Calculated properties

We ran PBEsol on CuAu-type InCuS2 (on the lattice of YCuS2) and found that its density of states within about 0.4 eV of the Fermi level is 0.453 states/eV per atom.
When trigonal intermetallic Nb4V3Mo2 in P-3m1 is calculated with PBEsol, the density of states within about 0.2 eV of the Fermi level is 1.115 states/eV per atom, the shear modulus (Hill average) is 49.08 GPa, the Young's modulus (Hill average) is 136.3 GPa, the elastic constant C11 is 265.8 GPa, the elastic constant C12 is 165.1 GPa and the elastic constant C13 is 176.0 GPa.
When MgNb2O6 (Pbcn) is measured, the formation enthalpy is -2576 kJ/mol (powder, DSC heat of reaction of MgO with Nb2O5). When MgNb2O6 in P21/c is calculated with PBEsol, the formation energy is -2.7 eV/atom.
We ran WC on rhombohedral In4BSb5 in R3m and found that its volume is 32 Å³/atom.
We ran LDA on Ca4AsSeSCl in I-4m2 and found that its shear modulus (Hill average) is 36.79 GPa, its Young's modulus (Hill average) is 89.64 GPa, its highest zone-centre vibration of the computed cell is 239.1 cm⁻¹, its energy of mixing from Ca4AsS2Cl and Ca4AsSe2Cl in the I4/mmm structure is 1.266 meV/atom, its Poisson's ratio (Hill average) is 0.218 and its longitudinal speed of sound in a polycrystal is 5.528 km/s.
We ran r²SCAN+rVV10 on cubic intermetallic CdRhPdZn in F-43m and found that its density of states within about 0.2 eV of the Fermi level is 0.211 states/eV per atom and its mean Fermi velocity is 8.384 10⁵ m/s.
We ran AM05 on rhombohedral scandium zinc germanide (Sc2Zn3Ge) in R-3m and found that its density of states within about 0.2 eV of the Fermi level is 0.719 states/eV per atom.
When monoclinic CuC4N2H4Cl2 in C2/m (at 1.5 GPa) is calculated with r²SCAN+D3(BJ), the longest distance from N to its first shell of neighbours is 1.334 Å and the change in volume is -5.431 %.